Calculated properties

| Formula | Space group | Case | Method | Volume [Å³/atom] | lab value |
|---|---|---|---|---|---|
| Co3C | Pnma | - | r2SCAN meta-GGA | 9.0 | - |
| AlYO3 | Imma | -1.5% uniaxial deformation along [100] | DFT (PBEsol) | 10.0 | unstrained AlYO3 (P63/mmc): volume = 12.34 Å³/atom (diffraction) |
| MnNi3O4 | P2/m | -1% biaxial strain in the (001) plane | DFT (PBEsol) | 9.0 | - |
| SrCaO2 | P-6m2 | - | PET-OMAD-S+D3(BJ) (machine-learned potential) | 14.5 | - |